DFT results

PBEsol predicts that Na2PdC2 (P-3m1) (ε_biax = -1% in the (0001) plane) has a volume of 17.6 Å³ per atom. PBEsol gives PbAlS2F (P4/mmm) ([001], [100] shear strain component = +2.25%) (remark: doubtful) a lowest optical phonon at the zone centre (negative if imaginary) of -30.73 cm⁻¹. r2SCAN gives ordered W0.5Mo0.5Ge0.5Si1.5 (P4mm) (ε_biax = -1% in the (001) plane) a density of states within about 0.2 eV of the Fermi level of 0.091 states/eV per atom, an energy relative to the unstrained cell of 4.393 meV/atom and a mean in-plane stress, positive in tension of -5.117 GPa. PBEsol predicts that ZrMoO6 (Pmm2) (ε_biax = -3% in the (100) plane) (remark: doubtful) has an energy relative to the unstrained cell of 24.20 meV/atom. LDA predicts that C3Si2 (R3m) (ε_biax = -2% in the (11-20) plane) has an energy relative to the unstrained cell of 14.51 meV/atom and a mean in-plane stress, positive in tension of -12.73 GPa. CHGNet 0.3.0 (machine-learned potential) gives ordered Hf0.4Ti0.6N (R-3m) (ε_biax = +2% in the (0001) plane) a volume of 10.6 Å³ per atom. PBEsol gives TaW4Ge3Si7 (Cm) an energy of formation of -0.33 eV per atom. Experimentally, unstrained CdGa2S4 (I-4) has a band gap of 3.44 eV (single crystal, photoelectric measurements). mBJ gives CdGa2S4 (Fd-3m) (uniaxial strain ∥ [001]: -1.2%) a calculated band gap of 2.68 eV. Measurements on SbNbO4 (Pna21) at ambient pressure find a volume of 13.47 Å³/atom (diffraction). r2SCAN predicts that SbNbO4 (Cmmm) (at 4 GPa) has a volume of 13.1 Å³ per atom. r2SCAN gives ordered GaP0.5Sb0.5 (P3m1) a density of states within about 0.2 eV of the Fermi level of 0.025 states/eV per atom. PBEsol gives LaIr3GeSi (P-6m2) a density of 13.28 g/cm³ and a mean distance to the nearest neighbour of 2.595 Å. mBJ predicts that In2SiGeO7 (Cm) (with the lattice vectors of Y2SiGeO7) (remark: doubtful) has a hole mass (harmonic mean over directions) of 3.699 m_e.